Eu8(CN)(CN2)3I9 (P3m1): theory against experiment

Volume: calculated: r2SCAN+rVV10 26.36 Å³/atom | experiment: 27.12 Å³/atom (293 K, diffraction)